Computed values

galena (lead monosulfide), +3% (111) biaxial strain; DFT (PBEsol); energy relative to the unstrained cell 11.23 meV/atom; mean in-plane stress, positive in tension 2.315 GPa
rock-salt barium monosulfide (space group Fm3̄m, No. 225), (001)-plane biaxial strain: +2.4%, cell clamped out of plane; r2SCAN meta-GGA; theoretical band gap 2.54 eV [measured: unstrained BaS (rock salt, Fm-3m): band gap 3.8 eV]
rhombohedral sodium azide; PET-OMAD-S (machine-learned potential) (remark: without LO-TO splitting); highest zone-center phonon 2196 cm-1
AuCu3-type YIn₃ (space group Pm3̄m, No. 221), (001)-plane biaxial strain: +1.5%, cell clamped out of plane; DFT (PBEsol); resistivity at 300 K 13.9 μΩ cm [measured: unstrained YIn3 (Pm-3m): resistivity 8 μΩ cm (single crystal, 295 K, four-wire resistance)]